Calculations on monoclinic PdS₂SnTe₂ in P2/m, #10 with PET-OMat-S (machine-learned potential) yield a frequency of the lowest Γ-point optical mode (negative values denote imaginary frequencies) of 54.09 cm⁻¹.
Calculations on monoclinic CHf₃N₅Zr₃ in P2/m, #10 with PET-MAD-S 1.6 (machine-learned potential) yield a bulk modulus of 212 GPa.
With DFT-PBEsol, we obtain for monoclinic O₈ScTa₂Y in P2, #3 ([010] axis strained uniaxially by -1.6%) an a of 4.991 Å, a lattice parameter b of 5.560 Å, a c lattice constant of 5.180 Å, a D_calc of 7.222 g/cm3, a mean NN distance of 1.964 Å and a minimum first-shell distance around Y of 2.187 Å.
With MACE-MPA-0 (machine-learned potential), we obtain for monoclinic GeIn₂O₇Si in Cm, #8 (+0.8% equibiaxial strain in (001)) a volume of 13.0 Å3/atom.
With GFN1-xTB (tight binding), we obtain for orthorhombic CN₄Si₂ in Aea2, #41 (+2.4% equibiaxial strain in (001)) an electron effective mass of 1.47 m_0.
Calculations on monoclinic ordered W₀.₅Mo₀.₅Te₂ in P2₁/m, #11 with optB88-vdW yield a density of states N(E) averaged over approximately EF ± 0.4 eV of 0.307 states/eV per atom.
Calculations on hcp Tm in P63/mmc (-3% uniaxial strain along [11-20]) with DFT-PBEsol yield a c lattice constant of 5.771 Å, a D_calc of 9.197 g/cm3, a mean NN distance of 3.414 Å, a minimum first-shell distance around Tm of 3.414 Å, a longest Tm bond length in the first coordination shell of 3.537 Å and an average lateral strain of 0.888 %. When unstrained Tm (P63/mmc) is measured, the density is 9.321 g/cm³ (293 K, printed as relative density). When unstrained Tm (hcp, P63/mmc) is measured, a = 3.538, c = 5.551 Å (298 K).
With DFT-r2SCAN, we obtain for orthorhombic ordered Ga₀.₇₅Al₀.₂₅N in Amm2, #38 ([010] axis strained uniaxially by +2%) a calculated minimum direct band gap of 2.555 eV. When Ga0.75Al0.25N (alloy, P63mc) is measured, the band gap is 3.95 eV (film, 106 nm, 300 K, spectroscopic ellipsometry).